DFT results

hcp Ru (space group P63/mmc), As substituting for Ru, 1 in 36 by GGA-PBEsol => substitution energy 0.71 eV
tetragonal ScGeTe (space group #129) by PET-OMat-S (machine-learned potential) => G_VRH 46.67 GPa, E_VRH 112.5 GPa, C11 127.8 GPa, C12 45.33 GPa, C13 33.70 GPa, C33 99.12 GPa
Ta2Cr (space group I4/mmm), (001) surface, 9.7 Å film by MACE-MPA-0 (machine-learned potential) => surface energy per unit area 2.60 J/m²
tetragonal BaNb7O9 (space group #123) by r²SCAN => lattice parameter along the a axis 4.201 Å, c lattice constant 12.44 Å [observed: a = 4.195, c = 12.426 Å (diffraction)]
cubic Cs4ClF3 (space group #221) by GGA-PBEsol => ρ_calc 4.164 g/cm3, mean nearest-neighbor separation 3.145 Å, lattice parameter along the a axis 6.290 Å, average bond length from F to its 6 closest atoms 3.145 Å, average bond length from Cl to its 6 closest atoms 3.145 Å
ZrTiTe4 (space group P2/m), Mg substituting for Ti, 1 in 4 by rev-vdW-DF2 => DOS near EF (about ±0.4 eV) 0.364 states/eV per atom
monoclinic NbWAl6 (010) (space group #12), 5.8 Å film by GGA-PBEsol => vacuum work function 4.43 eV
Ge2PtS2Te2, neutral platinum monovacancy (VPt) in a sheet, 35-atom cell, from the pure elements by r2SCAN+D3(BJ)-ATM (remark: doubtful: it includes the strain energy of another functional's geometry) => formation enthalpy 2.67 eV
orthorhombic TiTaPtAl3 (110) (space group #38), 8.2 Å film by GGA-PBEsol => DOS near EF (about ±0.2 eV) 0.682 states/eV per atom
trigonal Ti2Ru2NiAl (space group #156), neutral nickel antisite on the aluminum site (NiAl), 36-atom cell by r²SCAN => DOS near EF (about ±0.4 eV) 0.630 states/eV per atom
Nb3W3Mo2 (space group Immm), neutral N interstitial, 32-atom cell by r²SCAN => DOS near EF (about ±0.4 eV) 0.466 states/eV per atom
tetragonal Cu2AgInTiSe4 (space group #111) by GGA-PBEsol => E_f -0.43 eV per atom
trigonal Ca2MgCu2 (space group #164), neutral calcium monovacancy (VCa), 30-atom cell, from the pure elements by HSE (remark: doubtful: it includes the strain energy of another functional's geometry) => formation enthalpy 1.60 eV
orthorhombic CeAl (110) (space group #63), 8.6 Å film by BEEF-vdW => magnetic moment 0.54 μB per atom
orthorhombic TaNiSi (space group #62), neutral nickel antisite on the tantalum site (NiTa), 24-atom cell by r²SCAN => DOS near EF (about ±0.4 eV) 0.518 states/eV per atom
La3AlO (space group Pm-3m), neutral Al-on-La antisite, 40-atom cell by r²SCAN => DOS near EF (about ±0.4 eV) 0.660 states/eV per atom
orthorhombic Ta3O7F (010) (space group #65), 16.0 Å film by HISS => calculated bandgap 4.56 eV
monoclinic La2GeI2 (space group #12) by HSE06+D3 => lattice parameter along the a axis 7.742 Å, b 4.481 Å, c lattice constant 11.28 Å, ρ_calc 5.268 g/cm3, mean nearest-neighbor separation 3.163 Å, average bond length from Ge to its 6 closest atoms 3.078 Å
LiCaGaF6 (space group P312), (11-20) surface, 10.2 Å film by HSE => ionization potential (IP) 10.04 eV
monoclinic Mg2Ga2Al3 (110) (space group #12), 11.2 Å film by GGA-PBEsol => surface energy per unit area 0.99 J/m²
monoclinic La3Pt7Ag2 (space group #12), neutral platinum monovacancy (VPt) (7-fold site), 36-atom cell, from the pure elements by PET-MAD-S 1.6 (machine-learned potential) => formation enthalpy 1.79 eV
Mg2PdBi (space group P4/mmm), (110) surface, 7.0 Å film by MS-PBEl => DOS near EF (about ±0.2 eV) 0.282 states/eV per atom
tetragonal MoCu5 (space group #123) by r2SCAN+D3(BJ) => mean atomic volume 11.9 Å3/atom
Ag2PO4 (space group Fddd), As substituting for P, 1 in 6 by BEEF-vdW (remark: doubtful: it includes the strain energy of another functional's geometry) => substitution energy 3.83 eV
monoclinic Na2Ti6O13 (space group #12), neutral oxygen monovacancy (VO) (site 1 of 7), 42-atom cell, from the pure elements by GGA-PBEsol => formation enthalpy 5.80 eV
LaTi2Rh2 (space group I4/mmm), neutral La-on-Ti antisite, 25-atom cell by r²SCAN => DOS near EF (about ±0.4 eV) 0.858 states/eV per atom
tetragonal LaYSc2Zn2In2 (space group #115) by HISS => calculated bandgap 0.00 eV
tetragonal Hf3RhCo2 (space group #123) by PBEsol+DMFT => calculated bandgap 0.00 eV
monoclinic Ge2Mg2Se2STe (space group #8) by B3LYP (remark: doubtful: it includes the strain energy of another functional's geometry) => alloy formation enthalpy from the Cm parent compounds Ge2Mg2S3Te and Ge2Mg2Se3Te 7.725 meV atom⁻¹
rhombohedral InGa3PAs3 (11-20) (space group #160), 6.1 Å film by AM05 => ionization potential (IP) 5.02 eV
orthorhombic MgHg2SSe2 (space group #36) by r2SCAN+SOC => direction-averaged hole mass mh (harmonic mean) 0.259 m₀
monoclinic Ca4IrCu (001) (space group #15), 10.6 Å film by HSE => vacuum work function 2.73 eV